When AlGa2ScO6 in R3, no. 146 is calculated with BLYP (remark: doubtful: it includes the strain energy of another functional's geometry), the E_form is -2.59 eV per atom. When VHfBa2O6 in P4/mmm, no. 123 (at the lattice parameters of Ba2TiVO6) is calculated with DFT (PBE), the mean distance to the closest neighbouring atom is 2.126 Å and the mean distance d_avg of the 6 nearest atoms from the Hf site is 2.040 Å. When manganese mononitride (MnN) in I-4m2, no. 119 is calculated with revPBE, the magnetic moment is 0.00 Bohr magnetons per atom. When PdNi3 in P-6m2, no. 187 is calculated with revPBE, the electronic density of states near the Fermi level (within about 0.2 eV) is 2.002 states/eV per atom, the avg. Fermi velocity v_F is 1.979 10⁵ m/s, the spin polarization near E_F is -80.91 % and the maximum local spin moment is 0.760 μB. When ordered TiGa0.25Al0.75 in Pmmm, no. 47 ((010) plane strained biaxially by +1.5%) is calculated with optB86b-vdW, the electronic DOS g(E_F) is 0.864 states/eV per atom. We ran optB88-vdW on MoTiN2 in Cc, no. 9 ((100) plane strained biaxially by -1.5%) and found that its electronic density of states near the Fermi level (within about 0.4 eV) is 0.418 states/eV per atom. We ran r2SCAN meta-GGA on Sn2Si4C3Ge3 in Cm, no. 8 ((010) plane strained biaxially by +1.2%) and found that its longest C bond length in the first coordination shell is 2.321 Å and its lattice strain Δd/d_0 of the (010) planes is -0.718 %. When TiAl4C4 in P-3m1, no. 164 (ε = +3% along [1-100], all other strain components zero) is calculated with DFT (PBE), the mean distance to the closest neighbouring atom is 2.032 Å, the min. Al–1NN distance is 1.938 Å and the longest Al bond length in the first coordination shell is 2.216 Å. When LiAsO2 in P3m1 (on the lattice of LiSbO2) is calculated with DFT-LDA, the calculated E_g (direct) is 1.769 eV. We ran DFT (PBEsol) on ordered Ti0.5Zr0.5N in P4/mmm, no. 123 (pressure: 4 GPa) and found that its V/N is 10.5 Å3/atom. We ran SevenNet-l3i5 (machine-learned potential) on ZrHfCN in R3m, no. 160 ((0001) plane strained biaxially by -1.5%) and found that its E_strain is 8.175 meV per atom and its mean in-plane stress σ_∥ (positive = tensile) is -7.202 GPa. We ran DFT (PBE) on lutetium niobate (LuNbO4) in P21, no. 4 and found that its mean distance d_avg of the 7 nearest atoms from the Lu site is 2.280 Å. We ran PW91 on willemite-II Si3N4 in I-43d and found that its relative energy vs. the P31c polymorph is 87.81 meV per atom. When ordered SrZr0.5Ti0.5O3 in I4/m, no. 87 is calculated with rigid-ion Morse (force field) (remark: doubtful), the relative energy vs. the Pmm2 polymorph is -23.53 meV per atom. When ordered W0.5Mo0.5S0.5Se1.5 in Cm, no. 8 (shear strain of +1.8% between the [010] and [100] directions) is calculated with PBE+D3(BJ), the E_strain is 0.508 meV per atom and the τ is 0.476 GPa. We ran DFT (PBEsol) on InAlO3 in R3c and found that its V/N is 10.2 Å3/atom. We ran PET-OMat-S (machine-learned potential) on a two-dimensional crystal of indium(I) iodide (InI) and found that its average in-plane Young's modulus Y_2D is 11.29 N/m. When Hf2SrSnO6 in Amm2, no. 38 is calculated with DFT (PBE), the unit cell dimension a is 8.280 Å, the cell length b is 5.863 Å, the c lattice constant is 5.986 Å, the density is 7.535 g/cm3 and the mean distance to the closest neighbouring atom is 2.116 Å. Experiment gives Ga0.75Al0.25N (alloy) an optical gap of 4.2 eV (film, nanostructure, 10 K, approximate absorption edge, waveguide layer in GaN quantum dot heterostructure, photoluminescence excitation). We ran r2SCAN meta-GGA on ordered Ga0.75Al0.25N in Pm, no. 6 and found that its calculated VBM–CBM gap is 2.88 eV. We ran DFT (PBE) on TiSeN2S in I-4m2, no. 119 and found that its electronic density of states near the Fermi level (within about 0.2 eV) is 0.680 states/eV per atom. In experiments on Sr2MoMnO6 (P21/c), the ordered moment is 4.17 μB (for Mn, 1.8 K, neutron powder diffraction). When Sr2MoMnO6 in P4/mmm is calculated with DFT (PBE) (remark: doubtful), the electronic density of states near the Fermi level (within about 0.2 eV) is 0.207 states/eV per atom, the spin polarization near E_F is -7.51 % and the maximum local spin moment is 3.171 μB. When ordered Hf0.5Ti0.5O2 in Pmn21, no. 31 ((010) plane strained biaxially by -2.4%) is calculated with DFT (PBEsol), the longest Ti bond length in the first coordination shell is 1.985 Å and the lattice strain Δd/d_0 of the (010) planes is 1.856 %. We ran PET-OMat-S (machine-learned potential) on Ru3Cu in P-6m2 and found that its single-crystal elastic constant C44 is 95.22 GPa, its VRH Poisson's ratio is 0.280, its polycrystalline longitudinal sound velocity is 5.963 km s⁻¹, its S-wave velocity of the polycrystalline material is 3.297 km s⁻¹ and its elastic Debye temperature θ_D is 459.1 K. When ZnMg2O3 in C2/m, no. 12 is calculated with DFT (PBEsol), the unit cell dimension a is 9.477 Å, the cell length b is 4.230 Å, the c lattice constant is 5.983 Å, the density is 4.733 g/cm3, the mean distance to the closest neighbouring atom is 2.098 Å and the β angle of the conventional unit cell is 108.6 °. We ran mBJ on Pb2P2S7 in C2, no. 5 (-1% [001] uniaxial strain) (remark: doubtful) and found that its electron effective mass m* is 0.82 m_e. We ran WC on a sheet of Ta2Nb2SSe7 and found that its electronic density of states near the Fermi level (within about 0.2 eV) is 0.580 states/eV per atom. When MgGeP2 in Pna21 is calculated with r2SCAN meta-GGA, the directionally averaged hole effective mass (harmonic mean) is 0.381 m_e. We ran DFT (PBE) on Ni2PdZrSi4 in Pm, no. 6 ((001) plane strained biaxially by +1.5%) and found that its electronic density of states near the Fermi level (within about 0.4 eV) is 0.430 states/eV per atom. We ran r2SCAN meta-GGA on ScSbGe2Te2 in P4mm and found that its electronic density of states near the Fermi level (within about 0.2 eV) is 0.459 states/eV per atom. When Ca3CTe in Pm-3m is calculated with PET-MAD-S 1.6 (machine-learned potential), the V/N is 24.9 Å3/atom. We ran RPBE on CuGaSn in I4mm and found that its calculated VBM–CBM gap is 0.00 eV. Experimentally, Mo5Si3 (P63/mcm) has a = 7.28 Å (Mn5Si3 type, carbon-stabilised) and a density of 8.17 g/cm³ (hexagonal, stabilized by carbon). When hexagonal pentamolybdenum trisilicide is calculated with r2SCAN meta-GGA, the unit cell dimension a is 7.271 Å, the c lattice constant is 5.043 Å, the density is 8.113 g/cm3, the mean distance to the closest neighbouring atom is 2.508 Å, the min. Mo–1NN distance is 2.503 Å and the longest Mo bond length in the first coordination shell is 3.090 Å.